First-principles data

Q: What does HSE give for Ti4RuPd (P4/mmm) (-2% biaxial strain in the (001) plane) (remark: doubtful: the average over energy may be far from the value at the Fermi level itself, and can even change the other way)?
A: The near-Fermi-level density of states (DOS, window half-width ≈ 0.2 eV) is 0.563 states/eV per atom.

Task: estimate the DFT-LDA result for W2NbZrGe2 (#99).
Answer: near-Fermi-level density of states (DOS, window half-width ≈ 0.2 eV) 0.600 states/eV per atom

Task: estimate the mBEEF result for BaCu2Si (Pmmn) (on the lattice of BaNi2Si).
Answer: near-Fermi-level density of states (DOS, window half-width ≈ 0.2 eV) 0.302 states/eV per atom

Q: What does r2SCAN+D3(BJ)-ATM give for AlV2 (#63) (under 3 GPa pressure)?
A: The near-Fermi-level density of states (DOS, window half-width ≈ 0.2 eV) is 0.798 states/eV per atom.

Task: estimate the HSE result for MoTiNb2 (#225) (using the Nb2WMo cell parameters).
Answer: near-Fermi-level density of states (DOS, window half-width ≈ 0.2 eV) 1.195 states/eV per atom and Fermi velocity averaged over the Fermi surface 5.362 10⁵ m/s

Task: estimate the WC result for AlZnSc2 (#123).
Answer: near-Fermi-level density of states (DOS, window half-width ≈ 0.2 eV) 0.643 states/eV per atom and Fermi velocity averaged over the Fermi surface 3.402 10⁵ m/s

Task: estimate the r2SCAN+rVV10 result for MnCr2 (#63) (biaxial ε_∥ = +0.8%, (010) plane).
Answer: near-Fermi-level density of states (DOS, window half-width ≈ 0.2 eV) 1.079 states/eV per atom, energy relative to the unstrained structure 2.190 meV/atom and mean in-plane normal stress in the tension-positive convention 3.890 GPa

Task: estimate the rMS-RPBEl result for fcc palladium.
Answer: near-Fermi-level density of states (DOS, window half-width ≈ 0.2 eV) 2.129 states/eV per atom, Fermi velocity averaged over the Fermi surface 3.019 10⁵ m/s, polarization-averaged intraband plasma energy 7.438 eV and ⟨ρλ⟩ (orientational average) 4.302 10⁻¹⁶ Ω m²
In experiments on Pd (Fm-3m), the plasma energy is 5.46 eV (Drude fit by eye to infrared optical constants).

Task: estimate the HISS result for RhIrCu4 (P4/mmm).
Answer: near-Fermi-level density of states (DOS, window half-width ≈ 0.2 eV) 0.536 states/eV per atom

Q: What does HSEsol give for FeLa3Sb (#99)?
A: The near-Fermi-level density of states (DOS, window half-width ≈ 0.2 eV) is 0.652 states/eV per atom.

Q: What does GGA-PBEsol give for Ti4W3Ta2 (#164) (remark: doubtful)?
A: The near-Fermi-level density of states (DOS, window half-width ≈ 0.2 eV) is 1.646 states/eV per atom.

Task: estimate the BEEF-vdW result for Sn4GeSi3 (R3m) (remark: doubtful).
Answer: near-Fermi-level density of states (DOS, window half-width ≈ 0.2 eV) 0.184 states/eV per atom